Computed values

Ca₂Ag in Pnma, #62 by PBEsol => computed band gap 0.00 eV
HfGeO₄(100) in P4/nbm, #125, 7.6 Å film by HSE06 => computed band gap 5.28 eV
RuCoCu₂Al₆ in P3m1, #156 by HSE06 => computed band gap 0.00 eV
Rb₂In₂As₂O in C2/m, #12 by HSE06 => computed band gap 1.55 eV
BaGeAs(112̄0) in P6̄m2, #187, 9.2 Å film by HSE06 => computed band gap 0.00 eV
Hf₄SeSTe₆ in P3m1, #156 by optPBE-vdW => computed band gap 0.00 eV
Sc₃Ga, film, in (101̄0) orientation,, about 11 Å thick, with Ti for the outermost Sc by HSE06 => computed band gap 0.00 eV
TaCrAlC in P6₃mc, #186 by AM05 => computed band gap 0.00 eV
Ta₄CN(010) in C2/m, #12, 4.6 Å film by HISS => computed band gap 0.00 eV
BaMg₂PtAu(100) in I4mm, #107, 6.6 Å film by r2SCAN+D3(BJ) => computed band gap 0.00 eV
Hf₂Zr₄Pt₃AuNi₂Al₆ in Cm, #8 by HSEsol => computed band gap 0.00 eV
ordered Sc₀.₅Al₀.₅N(112̄0) in P3m1, #156, 6.6 Å film by HSE12 => computed band gap 3.65 eV
W₃Fe₄Ga in Pmmm, #47 by r2SCAN => computed band gap 0.00 eV
Ti₄InSiC₂(112̄0) in P6̄m2, #187, 6.1 Å film by HSE06 => computed band gap 0.00 eV
Al₂SbBi(110) in I4̄2d, #122, 13.3 Å film by PBEsol => computed band gap 0.44 eV
InS in R-3m by HSE06+D3 => computed band gap 1.73 eV; vs measured: InS (Pnnm): band gap = 1.9 eV (single crystal, 300 K, optical measurements)
Ag₃Zn₃In in P6₃/m, #176 by HSE12s => computed band gap 0.00 eV
NiSb₂O₆ in P4₂/mnm, #136 by HISS => computed band gap 3.69 eV; vs measured: NiSb2O6 (tetragonal trirutile, P42/mnm): band gap = 3.2 eV (powder, nanostructure, UV-vis absorption)
Heusler Ni₂CuSb(110), 8.3 Å film by HSE12s+SOC => computed band gap 0.00 eV
MgHg₃STe₃ in Pm, #6 by HSE06 => computed band gap 0.34 eV
Cs₂RuCl₆(110) in Fm3̄m, #225, 3.6 Å film by r2SCAN+D3(BJ) => computed band gap 0.50 eV
Ta₈Nb₅ in P1̄, #2 by HSE03 => computed band gap 0.00 eV
WMoGe₂Si₂ in Amm2, #38 by N12 => computed band gap 0.00 eV
RbNaPb₂As₂ in P3m1, #156 by GW (G0W0 from PBEsol) => computed band gap 0.52 eV
BaScAgS2Se in Cmcm, (110) surface, 3.8 Å film by MS-B86bl => computed band gap 1.38 eV
Li2BaSrBi2 in P-3m1 by HSE06 => computed band gap 1.01 eV
AlP₃(0001) in R3̄m, #166, 9.1 Å film by PBEsol => computed band gap 0.46 eV
MnRh₂Al₃ in P4/mmm, #123 by HSEsol => computed band gap 0.00 eV
β-cristobalite-type GeO₂ in I4̄2d, #122 by LDA => computed band gap 3.73 eV; vs measured: GeO2 (rutile, P42/mnm): band gap = 4.68 eV (10 K, optical absorption)
PdNiSn₄(010) in P2₁/c, #14, 7.0 Å film by HSE06 => computed band gap 0.00 eV
KCuCl2 in R-3m, (11-20) surface, 9.7 Å film by HISS => computed band gap 5.46 eV
MnSbTe(001) in P2₁/c, #14, 11.8 Å film by PBEsol => computed band gap 0.00 eV